{"compound": "zirconium monogermanide", "space_group": "P6_3/mmc", "system": "initially wurtzite", "method": "SOGGA", "average volume per atom [Å3/atom]": 24.4}
{"compound": "YTaN2O", "space_group": "Pmc2_1", "method": "GGA-PBEsol", "average volume per atom [Å3/atom]": 12.8}
{"compound": "C6H4F8N2O6", "space_group": "P-1", "system": "uniaxially strained by -1.5% along [100]", "method": "r2SCAN+D3(BJ)", "average volume per atom [Å3/atom]": 10.4, "observed": "unstrained C6H4F8N2O6 (P-1): volume 11.69 Å³/atom (293 K, diffraction)"}
{"compound": "ordered Mg1.5Cd0.5Hf2Au3", "space_group": "Pm", "method": "r²SCAN", "average volume per atom [Å3/atom]": 20.1}
{"compound": "Ag3Cd2AsO6", "space_group": "C2/m", "method": "MACE-MPA-0 (machine-learned potential)", "average volume per atom [Å3/atom]": 14.9}
{"compound": "LiHfRhGe", "space_group": "F-43m", "method": "PET-OMAD-S (machine-learned potential)", "average volume per atom [Å3/atom]": 14.7}
{"compound": "Ni4Cu3", "space_group": "I4/mmm", "system": "+1.5% biaxial strain in the (001) plane", "method": "EAM (force field)", "average volume per atom [Å3/atom]": 11.5}
{"compound": "RhCuZn4", "space_group": "C2/m", "method": "BEEF-vdW", "average volume per atom [Å3/atom]": 14.1}
{"compound": "FeCoNi2", "space_group": "I4/mmm", "system": "+2.4% biaxial strain in the (001) plane", "method": "PET-OMat-S (machine-learned potential)", "average volume per atom [Å3/atom]": 11.3}
{"compound": "Mg2GeS4", "space_group": "Fd-3m", "method": "optB88-vdW", "average volume per atom [Å3/atom]": 20.3}
{"compound": "digallium trisulfide", "space_group": "R-3m", "system": "P = 4.5 GPa", "method": "PET-OMAD-S+D3(BJ) (machine-learned potential)", "average volume per atom [Å3/atom]": 16.4, "observed": "Ga2S3 (Cc) at ambient pressure: volume 21.34 Å³/atom (294 K, diffraction)"}
{"compound": "RbKCu2C4", "space_group": "P-4m2", "system": "at 4 GPa", "method": "r²SCAN", "average volume per atom [Å3/atom]": 19.7}
{"compound": "YLu5Ru4Ni2", "space_group": "I4/mmm", "system": "P = 1.5 GPa", "method": "HSE", "average volume per atom [Å3/atom]": 18.2}
{"compound": "BeZnO2", "space_group": "I-42d", "method": "r²SCAN", "average volume per atom [Å3/atom]": 9.0}
{"compound": "HfScZn4", "space_group": "P6_3mc", "method": "PET-OMAD-S (machine-learned potential)", "average volume per atom [Å3/atom]": 15.9}
{"compound": "Ta2W2Ir", "space_group": "I4/mmm", "method": "GGA-PBEsol", "average volume per atom [Å3/atom]": 16.1}